DFT results

B1WC predicts that the point defect Fe<sub>Si</sub> (site 1 of 3) in open-framework Si (Si24) [Cmcm, orthorhombic] (substitution level 1/36) has a computed widest DOS gap near the Fermi level E<sub>F</sub> of 0.923 eV and a computed HOMO-LUMO gap of 0.923 eV. In the lab, undoped Si (Cmcm) shows a band gap of 1.29 eV (powder, optical absorption edge).
r2SCAN+rVV10 predicts that As substituting for Nb in Ba3SrNb2O9 [P-3m1] (1 in 4) has a computed widest DOS gap near the Fermi level E<sub>F</sub> of 3.398 eV and a computed HOMO-LUMO gap of 3.398 eV.
DFT-LDA gives the point defect V<sub>H</sub><sup>×</sup> (1-fold site) in PtSr<sub>2</sub>H<sub>4</sub> [I4/mmm, tetragonal] (cell size N<sub>atoms</sub> = 35) (remark: doubtful) a computed widest DOS gap near the Fermi level E<sub>F</sub> of 0.469 eV.
WC gives S substituting for As (site 2 of 3) in Al4PAs3 [P3m1] (1 in 12) a computed widest DOS gap near the Fermi level E<sub>F</sub> of 1.303 eV and a computed HOMO-LUMO gap of 0.000 eV.